With PBEsol, we obtain for monoclinic Br4 Cl2 Hf1 Na2 (C2/m, #12) (fixed In₂HfCl₂Br₄ cell) (remark: without LO-TO splitting) a top zone-centre optical mode of 284 cm⁻¹. With SOGGA, we obtain for Tl2ZrF6 (P-3m1) (at 5 GPa) a V/N of 15 A^3/atom. Calculations on tetragonal Ba2 Cu1 F2 O2 (I4/mmm, #139) with SevenNet-l3i5 (machine-learned potential) yield a lowest ω_opt(Γ) (< 0 if imaginary) of 81.66 cm⁻¹. Calculations on orthorhombic Al1 Cd1 Ga1 Sc1 (Pmmm, #47) (fixed ScZnGaAl cell) with r2SCAN yield a D(E) averaged from about 0.2 eV below to about 0.2 eV above E_F of 0.279 states/eV per atom and an average v_F of 8.128 10⁵ m/s. Calculations on CaO2 (Cmcm) with CHGNet 0.3.0 (machine-learned potential) (remark: doubtful: it relaxed to a cell whose proportions differ from the given one's by over 8%) yield a V/N of 15 A^3/atom. Calculations on trigonal Cd1 Mg2 Se4 Zn1 (P3m1, #156) with r2SCAN yield a lowest ω_opt(Γ) (< 0 if imaginary) of 32.00 cm⁻¹, a mean κ_lat (T = 300 K) of 6.628 W m⁻¹ K⁻¹, a basal-plane (⊥ c) lattice thermal conductivity at T = 300 K of 7.617 W m⁻¹ K⁻¹, a lattice thermal conductivity κ_L along c at 300 K of 4.649 W m⁻¹ K⁻¹ and an average lattice thermal conductivity of the isotopically pure crystal at 300 K of 6.904 W m⁻¹ K⁻¹. With PBEsol, we obtain for tetragonal Cu4 Pt1 (I4/m, #87) an elastic stiffness constant C33 of 232.7 GPa, an elastic stiffness constant C44 of 83.98 GPa, a Poisson's ratio ν_H in the Hill approximation of 0.366, an aggregate compressional wave velocity V_P of 4.649 km/s, a speed of sound (shear waves, polycrystal) of 2.135 km/s and a Debye temperature from elastic constants of 311.5 K. With AM05, we obtain for rhombohedral Al3 Sc2 Zn1 (R3̄m, #166) (+1.5% (0001) biaxial strain) a D(E) averaged from about 0.2 eV below to about 0.2 eV above E_F of 0.738 states/eV per atom, an E_strain of 5.012 meV atom⁻¹ and a mean in-plane stress (negative in compression) of 3.060 GPa. Calculations on MgCN2 (R-3m) (+2.25% shear strain between [11-20] and [1-100]) with AM05 yield a calculated band gap of 3.5 eV. Calculations on tetragonal Au1 Cu1 In4 (I422, #97) with HSE06 (remark: doubtful: it includes the strain energy of another functional's geometry) yield an E_f of -0.1 eV per atom. Calculations on monoclinic Cd1 Hg1 Se3 Te1 Zn2 (Cm, #8) with r2SCAN yield a CBM effective mass of 0.06 m₀. With PBEsol, we obtain for triclinic Ge1 O4 Si1 (P1, #1) (+1% (100) biaxial strain) a V/N of 13 A^3/atom. Calculations on CdSnSTe (Cm) with PBEsol yield an E_f of -0.3 eV per atom. Calculations on trigonal S5 Se3 W4 (P3m1, #156) with CHGNet 0.3.0+D3(BJ) (machine-learned potential) (remark: without LO-TO splitting) yield a top zone-centre optical mode of 424 cm⁻¹. Calculations on orthorhombic In2 O5 Si1 (Cmcm, #63) with PBEsol yield a lowest ω_opt(Γ) (< 0 if imaginary) of -189.6 cm⁻¹, an ε_∞ (isotropic average) of 4.075 and a static refractive index n(0) averaged over directions of 2.019. With HSE12s, we obtain for Ca2ZrSnN4 (P2/m) (at 6 GPa) a lowest ω_opt(Γ) (< 0 if imaginary) of 125.3 cm⁻¹. With PET-OMat-S (machine-learned potential), we obtain for Ga2Al3PAs4 (R3m) an elastic stiffness constant C44 of 36.29 GPa, a Poisson's ratio ν_H in the Hill approximation of 0.245, an estimated Vickers hardness (empirical correlation) of 6.175 GPa, an aggregate compressional wave velocity V_P of 5.528 km/s, a speed of sound (shear waves, polycrystal) of 3.211 km/s and a Debye temperature from elastic constants of 372.6 K. Calculations on monoclinic ZrO2 (P21/c) (-1.2% uniaxial strain along [010]) with PBEsol (remark: without LO-TO splitting) yield a top zone-centre optical mode of 746 cm⁻¹. Experiment gives unstrained ZrO2 (monoclinic, P21/c) a highest zone-centre phonon of 753 cm⁻¹ (powder, Raman spectroscopy). Calculations on CdBi2Te2Se2 (C2) with mBJ yield a calculated band gap of 0.6 eV. With BEEF-vdW, we obtain for hexagonal C1 Ga2 Mo2 (P6₃/mmc, #194) an E_f of -0.2 eV per atom. Calculations on hexagonal Mo1 Nb1 Ru4 (P6̄m2, #187) with PET-OMat-S (machine-learned potential) yield an E_f of 0.0 eV per atom. Calculations on GeClI (Pnma) with evGW0@PBEsol yield a calculated band gap of 3.7 eV. With r2SCAN, we obtain for monoclinic Bi2 Mg1 O6 (C2/m, #12) an E_f of -1.2 eV per atom. Calculations on tetragonal Co1 Ge1 Ta1 (P4/nmm, #129) (+1.5% uniaxial strain parallel to [001]) with HSE06 yield a calculated band gap of 0.0 eV.